- Ni3Zn (space group I4/mmm): r2SCAN magnetization M 0.39 μ_B/atom
- rock-salt CaSe (space group Fm-3m), (100) surface: r2SCAN surface energy per unit area 0.45 J m-2
- Ba2CuGeSi2 (space group Fmmm): r2SCAN bulk modulus 56 GPa
- CaZn2Sb2 (space group P-3m1, No. 164): HSE06 with spin-orbit coupling calculated energy gap 0.26 eV; vs observed: band gap = 0.26 eV (polycrystal, thermal gap from the Seebeck maximum)
- Sr2NdMn2O7 (space group I4/mmm, No. 139): r2SCAN (remark: 4f moments left out; the magnetic order is undecided) magnetization M 0.58 μ_B/atom
- Cd5TeS4 (space group I-4m2, No. 119): HSE06 calculated E_g (direct) 1.39 eV; vs observed: CdS0.8Te0.2 (alloy, wurtzite, P63mc): optical gap = 2.0 eV (film, direct allowed transition, optical transmission)
- magnesium aluminium oxide spinel (space group Fd-3m, No. 227): the RPA on formation and cohesion (on r2SCAN's orbitals) random-phase-approximation (RPA) formation energy -3.36 eV/atom, cohesive energy E_coh from ACFDT-RPA 5.88 eV/atom; vs observed: formation enthalpy = -2300.3 kJ/mol (spinel, 298 K, internally consistent dataset, optimised value), cohesive energy = 6.101 eV per atom
- NiIrO4 (space group Cmmm, No. 65): r2SCAN+DMFT at 600 K share of the density of states projected onto magnetic ions at the poorer gap edge in dynamical mean-field theory (0 if there is no gap or a wide band sets it) 0.00 %
- UO2F2 (space group R-3m): r2SCAN heat of formation -3.47 eV/atom; vs observed: formation enthalpy = -1648.1 kJ/mol (298 K)
- zinc-blende cadmium(II) selenide: r2SCAN+rVV10 volume per atom 28.4 Å³/atom; vs observed: CdSe (P63mc): volume = 28.05 Å³/atom (diffraction)
- BeCdSn2P4 (space group I-4, No. 82): r2SCAN+rVV10, from the elastic constants polycrystalline longitudinal sound velocity 5.35 km/s, v_t (polycrystal) 3.02 km/s, θ_D from the elastic constants C_ij 352 K
- NiAuSn (space group Pnma, No. 62), (100) facet, spin-restricted: r2SCAN work function φ 4.68 eV